CrTiZrN3 (Imm2), +1% biaxial strain in the (001) plane
functional: DFT-PBE
density of states within about 0.2 eV of the Fermi level: 0.355 states/eV per atom
spin polarisation near the Fermi level: -18.51 %
largest spin moment on one atom: 2.164 μB
energy relative to the unstrained cell: 2.880 meV/atom
mean in-plane stress, positive in tension: 4.562 GPa

Mn₃Co₃Sn₂ (Amm2), -3% (001) biaxial strain
functional: DFT-r2SCAN
density of states within about 0.2 eV of the Fermi level: 0.535 states/eV per atom
spin polarisation near the Fermi level: -30.56 %
largest spin moment on one atom: 3.565 μB

ZrTi₂ (P6/mmm), +0.5% (0001) biaxial strain
functional: DFT-r2SCAN
density of states within about 0.2 eV of the Fermi level: 0.944 states/eV per atom
mean Fermi velocity: 2.445 10⁵ m/s
energy relative to the unstrained cell: 0.471 meV/atom
mean in-plane stress, positive in tension: 1.118 GPa

TiAgCoAl (Pmmm), on the lattice of TiRhCoAl
functional: LAK
density of states within about 0.2 eV of the Fermi level: 0.690 states/eV per atom
mean Fermi velocity: 3.036 10⁵ m/s
spin polarisation near the Fermi level: -0.82 %
largest spin moment on one atom: 1.434 μB

RuAs (P6₃/mmc)
functional: DFT-PBEsol
density of states within about 0.2 eV of the Fermi level: 0.698 states/eV per atom
mean Fermi velocity: 4.480 10⁵ m/s
energy relative to the Pnma structure: 153.3 meV/atom

fcc Ir
functional: DFT (LDA)
density of states within about 0.2 eV of the Fermi level: 0.896 states/eV per atom
mean Fermi velocity: 8.069 10⁵ m/s
shear modulus (Hill average): 252.4 GPa
Young's modulus (Hill average): 627.0 GPa
elastic constant C11: 672.3 GPa
elastic constant C12: 271.4 GPa
experimental value: shear modulus 210 GPa (fcc, 293 K), Young's modulus 524 GPa (bulk value), C11 580 GPa (single crystal, 300 K), C12 242 GPa (single crystal, 300 K)

CaLaNi₂S₆ (Fm3̄m)
functional: DFT-PBE
density of states within about 0.2 eV of the Fermi level: 0.671 states/eV per atom

CoMoS₂Se₂ (Cm)
functional: DFT-PBE
density of states within about 0.2 eV of the Fermi level: 0.694 states/eV per atom

In₃NPAs (P3m1)
functional: PBEsol+SOC
density of states within about 0.2 eV of the Fermi level: 0.115 states/eV per atom

NbMoRuCo (Pmmm), +2.4% biaxial strain in the (001) plane, other dimensions held
functional: DFT (LDA)
density of states within about 0.2 eV of the Fermi level: 1.199 states/eV per atom
mean Fermi velocity: 4.055 10⁵ m/s

EuTe (Fm-3m), +2% uniaxial strain along [111]
functional: WC
remark: doubtful
density of states within about 0.2 eV of the Fermi level: 0.064 states/eV per atom
spin polarisation near the Fermi level: 94.40 %

ZrGa3 (I4/mmm)
functional: DFT (LDA)
density of states within about 0.2 eV of the Fermi level: 0.293 states/eV per atom
mean Fermi velocity: 7.151 10⁵ m/s

MnPTe3 (C2/m)
functional: rev-vdW-DF2
density of states within about 0.2 eV of the Fermi level: 0.444 states/eV per atom
largest spin moment on one atom: 2.450 μB

NaBi₂ (Fd3̄m)
functional: PBEsol+D3(BJ)
remark: doubtful
density of states within about 0.2 eV of the Fermi level: 0.367 states/eV per atom

face-centered cubic Pd
functional: WC
density of states within about 0.2 eV of the Fermi level: 2.137 states/eV per atom
mean Fermi velocity: 2.942 10⁵ m/s

CuCd₂GaS₄ (Cm), cell parameters taken from CuCd₂GaSe₄
functional: WC
density of states within about 0.2 eV of the Fermi level: 0.025 states/eV per atom

TiMo₃N₄ (P2/m), -0.8% (100) biaxial strain
functional: DFT-r2SCAN
density of states within about 0.2 eV of the Fermi level: 0.427 states/eV per atom
energy relative to the unstrained cell: 2.967 meV/atom
mean in-plane stress, positive in tension: -5.939 GPa

SrPtSb (P-6m2), on the lattice of BaPtSb
functional: WC
remark: doubtful: the k-mesh, or the interpolation on it, may be too coarse
density of states within about 0.2 eV of the Fermi level: 0.535 states/eV per atom
mean Fermi velocity: 5.559 10⁵ m/s

LaTiO₂Te (P4/mmm)
functional: DFT (LDA)
density of states within about 0.2 eV of the Fermi level: 0.438 states/eV per atom

ZrTiWSi₆ (P2), +0.75% (001) biaxial strain
functional: DFT-r2SCAN
density of states within about 0.2 eV of the Fermi level: 0.243 states/eV per atom
energy relative to the unstrained cell: 2.187 meV/atom
mean in-plane stress, positive in tension: 3.151 GPa

Ta (Im-3m), +1% biaxial strain in the (001) plane
functional: SCAN
density of states within about 0.2 eV of the Fermi level: 1.308 states/eV per atom
mean Fermi velocity: 6.202 10⁵ m/s

MgCuPCl (Pmm2)
functional: DFT-PBEsol
density of states within about 0.2 eV of the Fermi level: 0.258 states/eV per atom
mean Fermi velocity: 4.737 10⁵ m/s

ordered FeS₀.₅Se₀.₅ (P4mm)
functional: DFT-PBEsol
remark: doubtful
density of states within about 0.2 eV of the Fermi level: 0.646 states/eV per atom
mean Fermi velocity: 2.661 10⁵ m/s

ordered GaP₀.₂₅Sb₀.₇₅ (P4̄3m)
functional: DFT-PBEsol
remark: doubtful
density of states within about 0.2 eV of the Fermi level: 0.019 states/eV per atom

NbSiC₂ (P3m1), +1% (0001) biaxial strain
functional: DFT-r2SCAN
density of states within about 0.2 eV of the Fermi level: 0.304 states/eV per atom
energy relative to the unstrained cell: 2.689 meV/atom
mean in-plane stress, positive in tension: 3.661 GPa

Co₆PtNi (P6̄m2), uniaxial strain ∥ [112̄0]: +2%
functional: WC
density of states within about 0.2 eV of the Fermi level: 0.689 states/eV per atom
spin polarisation near the Fermi level: -49.69 %
largest spin moment on one atom: 1.740 μB

NiSi₂ (Fm3̄m)
functional: PW91
density of states within about 0.2 eV of the Fermi level: 0.300 states/eV per atom
mean Fermi velocity: 6.907 10⁵ m/s

Y₂Re₄GaGeC₂ (Amm2)
functional: DFT-PBEsol
density of states within about 0.2 eV of the Fermi level: 0.418 states/eV per atom

MnPtPdNi (Pmmm)
functional: LAK
density of states within about 0.2 eV of the Fermi level: 0.441 states/eV per atom
mean Fermi velocity: 5.275 10⁵ m/s
spin polarisation near the Fermi level: -25.71 %
largest spin moment on one atom: 3.926 μB

SiGe2C (P3m1)
functional: r2SCAN+rVV10
density of states within about 0.2 eV of the Fermi level: 0.305 states/eV per atom
mean Fermi velocity: 8.203 10⁵ m/s

Pd₅TlAs (P4/mmm), uniaxial strain ∥ [100]: +1%
functional: SCAN
density of states within about 0.2 eV of the Fermi level: 0.154 states/eV per atom

MoTiS₂Te₂, 2D slab
functional: DFT-PBEsol
density of states within about 0.2 eV of the Fermi level: 0.857 states/eV per atom